| compound | space group | system | measured | functional | remark | result |
|---|---|---|---|---|---|---|
| 1T-Ta₂CS₂ | - | - | a = 3.265, c = 8.537 Å (experimental cell quoted from ICSD 23790) | r2SCAN+D3(BJ) | - | unit-cell parameter a 3.269 Å; cell length c 8.566 Å; crystallographic density Dx 9.174 g cm⁻³; mean nearest-neighbour distance 2.327 Å; average spacing between adjacent layers 8.566 Å |
| beryllium phosphide BeP₂ | C2/c | Br on the P site (Br_P) (site 2 of 5), on 1 of 32 sublattice sites | - | r2SCAN+rVV10 | - | substitution energy 1.84 eV |
| zirconium tin sulfide ZrSnS₄ | P2₁ | - | - | WC | - | calculated largest gap near EF 0.741 eV; calculated E_LUMO − E_HOMO 0.741 eV |
| In₄GaTe₃Se₂ (112̄0) | R3̄m | 8.4 Å thick film | - | HSE06 | - | calculated band gap 0.00 eV |
| Nb₂BGe | P6₃/mmc | neutral vacant Nb site (Va_Nb), supercell of 32 atoms | - | r2SCAN | - | mean radial shift ⟨Δr⟩ of the defect's first neighbours (negative if inward) 0.015 Å; maximum host-atom displacement 0.160 Å |
| Sc₂O₂ClBr | - | Te on the Br site (Te_Br) in a sheet, on 1 of 4 sublattice sites | - | r2SCAN+D3(BJ) | doubtful: it includes the strain energy of another functional's geometry | substitution energy 3.05 eV |
| ordered Rb₂S₀.₅Se₀.₅ | P4/mmm | Cl on the S site (Cl_S), 12.5% Cl substitution | - | r2SCAN | doubtful: the moment doesn't fit the electron count, so bands are partly filled on this k-mesh | cell spin magnetic moment 0.732 μB; highest spin magnetic moment among all atomic sites 0.015 μB |
| barium nickel germanide BaNi₂Ge | R3̄m | - | - | r2SCAN+rVV10 | - | mean density of states in a window of roughly ±0.4 eV centred on EF 0.653 states/eV per atom |